Simulation summary

MgAg2Cd (Fm-3m) by DFT-r2SCAN => volume 18.3 Å³/atom; vs experiment: volume = 18.29 Å³/atom (diffraction)
monoclinic HfSe2Br2 (C2/m) by HSE06+D3 => volume 25.8 Å³/atom
monoclinic YMnW2O8 (Pc) by r²SCAN+U => volume 12.1 Å³/atom
Cd2GeS4 (I-4) by DFT-r2SCAN => volume 23.9 Å³/atom
Ga16Al16SbAs31 (Fmm2) by r²SCANh => volume 22.9 Å³/atom
tetragonal Sc4MgPt5 (P4/mmm) by DFT-r2SCAN => volume 17.3 Å³/atom
rhombohedral Ca8BiIn15O32 (R-3m), no spin by r²SCANh => volume 14.3 Å³/atom
MgIn2N2 (P63/mmc) by r²SCAN+rVV10 => volume 14.4 Å³/atom
orthorhombic Ni2MnTe3 (Pmmn) by r²SCAN+rVV10 => volume 22.5 Å³/atom
tetragonal MgZn3Te4 (I-42m) by HSE06+D3 => volume 28.6 Å³/atom
rhombohedral Sr24Ca7ZnO32 (R3m) by PBE0 => volume 16.4 Å³/atom
trigonal Ti6Pb2O (P-3m1) by DFT-r2SCAN => volume 16.6 Å³/atom
As2Se5 (Fdd2) by DFT-r2SCAN => volume 33.3 Å³/atom
triclinic FeGa8(BF3)(BF4)7 (P1) by DFT-r2SCAN => volume 15.3 Å³/atom
orthorhombic Gd2Ru2In (Immm) by DFT-r2SCAN => volume 21.7 Å³/atom
orthorhombic TiTe5 (Cmcm) by optB86b-vdW => volume 31.4 Å³/atom